Computed values

DFT (PBE) run on CsCoCl3 (P63/mmc), no spin finished: lattice constant a = 7.301 Å, lattice constant c = 5.813 Å, density = 3.691 g/cm³, mean distance to the nearest neighbour = 2.618 Å [expt.: CsCoCl3 (P63/mmc): a = 7.202, c = 6.032 Å (diffraction)]
r2SCAN meta-GGA run on Zn3Cd2MgO6 (Cm, #8) finished: lattice constant a = 12.36 Å, lattice constant b = 3.342 Å, lattice constant c = 7.933 Å, density = 5.656 g/cm³, mean distance to the nearest neighbour = 2.009 Å, β of the conventional cell = 104.1 °
DFT (PBE) run on VHI (P6_3/mmc, #194) finished: lattice constant a = 4.800 Å, lattice constant c = 7.143 Å, density = 4.168 g/cm³, mean distance to the nearest neighbour = 2.114 Å, shortest distance from H to its first shell of neighbours = 1.786 Å, longest distance from H to its first shell of neighbours = 1.786 Å
DFT (PBE) run on Al11Ni2TaTi2 (P4mm, #99) finished: lattice constant a = 3.900 Å, lattice constant c = 15.87 Å, density = 4.754 g/cm³, mean distance to the nearest neighbour = 2.701 Å, shortest distance from Ni to its first shell of neighbours = 2.589 Å, longest distance from Ni to its first shell of neighbours = 2.888 Å
DFT (PBE) run on ordered In0.5Ga0.5Se0.5Te0.5 (Fmmm, #69) finished: lattice constant a = 6.633 Å, lattice constant b = 11.74 Å, lattice constant c = 11.98 Å, density = 5.568 g/cm³, mean distance to the nearest neighbour = 2.735 Å
DFT (PBE) run on MnMg2B6 (C2/m, #12) finished: lattice constant a = 8.579 Å, lattice constant b = 3.032 Å, lattice constant c = 6.215 Å, density = 3.474 g/cm³, mean distance to the nearest neighbour = 1.957 Å, β of the conventional cell = 95.21 °
DFT (PBE) run on ordered GaP0.25As0.75 (Amm2, #38), +2.4% uniaxial strain along [100] finished: lattice constant a = 4.117 Å, lattice constant b = 8.039 Å, lattice constant c = 11.26 Å, density = 4.766 g/cm³, mean distance to the nearest neighbour = 2.445 Å, shortest distance from P to its first shell of neighbours = 2.411 Å
PBE+U run on Zn2MnSiO5 (P4/nmm, #129) finished: lattice constant a = 6.614 Å, lattice constant c = 4.680 Å
DFT (PBE) run on NiZr2As2 (P6_3/mmc, #194) finished: lattice constant a = 3.942 Å, lattice constant c = 13.15 Å
PBE+D3(BJ) run on ordered WS1.5Se0.5 (P3m1, #156) finished: lattice constant a = 3.184 Å, lattice constant c = 12.30 Å, density = 8.348 g/cm³, mean distance to the nearest neighbour = 2.430 Å, shortest distance from S to its first shell of neighbours = 2.406 Å, longest distance from S to its first shell of neighbours = 2.414 Å
PBE+U run on Ir4EuP4 (P4_2/nmc, #137) finished: lattice constant a = 6.166 Å, lattice constant c = 7.648 Å
rev-vdW-DF2 run on ordered W0.25Mo0.75Se1.5Te0.5 (P3m1, #156), +2% uniaxial strain along [1-100] finished: lattice constant a = 3.406 Å, lattice constant c = 26.50 Å, density = 7.582 g/cm³, mean distance to the nearest neighbour = 2.577 Å, shortest distance from Se to its first shell of neighbours = 2.542 Å, longest distance from Se to its first shell of neighbours = 2.575 Å
DFT (PBEsol) run on CdHgSTe (P3m1) finished: lattice constant a = 4.373 Å, lattice constant c = 7.172 Å, density = 6.609 g/cm³, mean distance to the nearest neighbour = 2.605 Å, shortest distance from Te to its first shell of neighbours = 2.762 Å, longest distance from Te to its first shell of neighbours = 2.808 Å
DFT (PBEsol) run on AlCr2As (P2_1, #4) finished: lattice constant a = 4.658 Å, lattice constant b = 4.715 Å, lattice constant c = 4.751 Å, density = 6.559 g/cm³, mean distance to the nearest neighbour = 2.374 Å, β of the conventional cell = 92.06 °
DFT-LDA run on LaAsO4 (lanthanum arsenate) (I4_1/amd, #141), at 16 GPa finished: lattice constant a = 7.048 Å, lattice constant c = 6.363 Å, density = 5.838 g/cm³, mean distance to the nearest neighbour = 1.778 Å, change in volume = -9.175 %
DFT (PBEsol) run on H2CdO2, free-standing 2D crystal finished: lattice constant a = 3.517 Å, height between the outermost atoms = 4.126 Å, shortest distance from Cd to its first shell of neighbours = 2.305 Å, longest distance from Cd to its first shell of neighbours = 2.305 Å
DFT (PBEsol) run on ordered GaP0.2As0.8 (R3m, #160), +1.5% biaxial strain in the (0001) plane finished: lattice constant a = 4.031 Å, lattice constant c = 48.30 Å, density = 4.979 g/cm³, mean distance to the nearest neighbour = 2.431 Å, shortest distance from P to its first shell of neighbours = 2.360 Å, longest distance from P to its first shell of neighbours = 2.434 Å
DFT (PBEsol) run on ordered AlIn0.5Ga0.5O3 (R3, #146), at 6 GPa finished: lattice constant a = 4.996 Å, lattice constant c = 13.27 Å, density = 5.809 g/cm³, mean distance to the nearest neighbour = 1.906 Å, shortest distance from Al to its first shell of neighbours = 1.873 Å, longest distance from Al to its first shell of neighbours = 1.984 Å
DFT (PBEsol) run on CuAu2Fe (C2/m, #12), at 3 GPa finished: lattice constant a = 8.722 Å, lattice constant b = 2.758 Å, lattice constant c = 4.901 Å, density = 14.67 g/cm³, mean distance to the nearest neighbour = 2.677 Å, mean distance from the Fe site to its 12 nearest neighbours = 2.740 Å
DFT (PBEsol) run on ScAlO3 (R32) finished: lattice constant a = 5.068 Å, lattice constant c = 13.57 Å, density = 3.959 g/cm³, mean distance to the nearest neighbour = 1.956 Å, shortest distance from O to its first shell of neighbours = 1.911 Å, longest distance from O to its first shell of neighbours = 2.012 Å [expt.: ScAlO3 (perovskite, Pnma): density 4.28 g/cm³]
DFT (PBE) run on ordered ZnSe0.5Te0.5 (P-4m2, #115), +2% uniaxial strain along [110] finished: lattice constant a = 4.250 Å, lattice constant c = 5.905 Å, density = 5.254 g/cm³, mean distance to the nearest neighbour = 2.559 Å, shortest distance from Te to its first shell of neighbours = 2.648 Å, longest distance from Te to its first shell of neighbours = 2.648 Å
rev-vdW-DF2 run on SnWO5 (Pmma) finished: lattice constant a = 3.873 Å, lattice constant b = 3.722 Å, lattice constant c = 14.42 Å, density = 6.114 g/cm³, mean distance to the nearest neighbour = 1.903 Å, shortest distance from O to its first shell of neighbours = 1.713 Å
DFT (PBEsol) run on SiGe (Ama2), +2% uniaxial strain along [010] finished: lattice constant a = 3.911 Å, lattice constant b = 11.33 Å, lattice constant c = 7.817 Å, density = 3.864 g/cm³, mean distance to the nearest neighbour = 2.389 Å, shortest distance from Si to its first shell of neighbours = 2.374 Å
DFT (PBE) run on Ti2ZrO (Cmmm, #65) finished: lattice constant a = 4.931 Å, lattice constant b = 8.114 Å, lattice constant c = 6.069 Å, density = 5.552 g/cm³, mean distance to the nearest neighbour = 2.245 Å, shortest distance from Ti to its first shell of neighbours = 2.092 Å [expt.: a = 4.838, b = 8.147, c = 6.107 Å (diffraction, on the paper's own axes)]